| Crystal | Symmetry | System | Functional | Calculated bandgap energy [eV] | measured |
|---|---|---|---|---|---|
| ordered Cd1.5Zn0.5Au | P4/mmm, #123 | - | LAK | 0.00 | - |
| RbCaH2F | P4/mmm | -0.8% uniaxial strain along [100] | hybrid DFT (HSE06) | 4.24 | - |
| SrTlClBr2 | P21/m | - | vdW-DF3-opt1 | 3.16 | - |
| zinc tin oxide ZnSnO3 | Pnma, #62 | - | DFT (r2SCAN) | 2.03 | ZnSnO3 (R-3): optical gap = 3.7 eV (at an unstated temperature, by optical absorption) |